tetradymite Bi2STe2: theory against experiment

### Lattice constant c
| source | value | notes |
|---|---|---|
| rVV10 | 30.3 Å | calculated |
| r2SCAN+D3(BJ) | 30.44 Å | calculated |
| HSE06+D3 | 30.3 Å | calculated |
| r2SCAN+rVV10 | 30.43 Å | calculated |
| measured | 29.589 Å | tetradymite |

### Lattice constant a
| source | value | notes |
|---|---|---|
| HSE06+D3 | 4.236 Å | calculated |
| rVV10 | 4.336 Å | calculated |
| r2SCAN+D3(BJ) | 4.255 Å | calculated |
| r2SCAN+rVV10 | 4.257 Å | calculated |
| measured | 4.238 Å | tetradymite |

### Volume
| source | value | notes |
|---|---|---|
| rev-vdW-DF2 | 31.83 Å³/atom | calculated |
| HSE06+D3 | 31.44 Å³/atom | calculated |
| PBE+D3(BJ) | 30.45 Å³/atom | calculated |
| PET-OMat-S+D3(BJ) (machine-learned potential) | 30.6 Å³/atom | calculated |
| HSE06+D3(BJ) | 29.53 Å³/atom | calculated |
| rVV10 | 32.79 Å³/atom | calculated |
| LDA | 30.15 Å³/atom | calculated |
| vdW-DF3-opt2 | 31.57 Å³/atom | calculated |
| vdW-DF2 | 36.25 Å³/atom | calculated |
| r2SCAN+D3 | 31.91 Å³/atom | calculated |
| PET-MAD-S 1.6+D3(BJ) (machine-learned potential) | 31.31 Å³/atom | calculated |
| r2SCAN+D4 | 32.26 Å³/atom | calculated |
| PBEsol+D3(BJ) | 29.49 Å³/atom | calculated |
| BEEF-vdW | 34.17 Å³/atom | calculated |
| measured | 32.29 Å³/atom | diffraction |
| measured | 32.48 Å³/atom | diffraction |

### Density
| source | value | notes |
|---|---|---|
| r2SCAN+D4 | 7.26 g/cm³ | calculated |
| r2SCAN+rVV10 | 7.34 g/cm³ | calculated |
| vdW-DF-cx | 7.56 g/cm³ | calculated |
| HSE06+D3 | 7.45 g/cm³ | calculated |
| rev-vdW-DF2 | 7.36 g/cm³ | calculated |
| r2SCAN+D3 | 7.34 g/cm³ | calculated |
| r2SCAN+D3(BJ) | 7.366 g/cm³ | calculated |
| optB86b-vdW | 7.39 g/cm³ | calculated |
| vdW-DF3-opt2 | 7.42 g/cm³ | calculated |
| measured | 7.3 g/cm³ | tetradymite, natural mineral |
| measured | 7550 kg/m³, or 7.55 g/cm³ | tetradymite |
| measured | 7.581 g/cm³ | tetradymite, natural mineral |
| measured | 7.332 g/cm³ | tetradymite, natural mineral |

### Band gap
| source | value | notes |
|---|---|---|
| GW (G0W0@r2SCAN) | 0.73 eV | calculated |
| HSE06 | 0.78 eV | calculated |
| vdW-DF3-opt2 | 0.18 eV | calculated |
| r2SCAN+rVV10 | 0.57 eV | calculated |
| PBEsol | 0.26 eV | calculated |
| r2SCAN+D3(BJ) | 0.58 eV | calculated |
| HISS+SOC | 0.18 eV | calculated |
| LAK | 0.78 eV | calculated |
| LDA | 0.23 eV | calculated |
| rev-vdW-DF2 | 0.17 eV | calculated |
| TM | 0.43 eV | calculated |
| r²SCAN | 0.58 eV | calculated |
| LDA (VWN) | 0.25 eV | calculated |
| GW (G0W0@HSE06) | 0.81 eV | calculated |
| measured | 0.22 eV | polycrystal, from the Seebeck coefficient against temperature |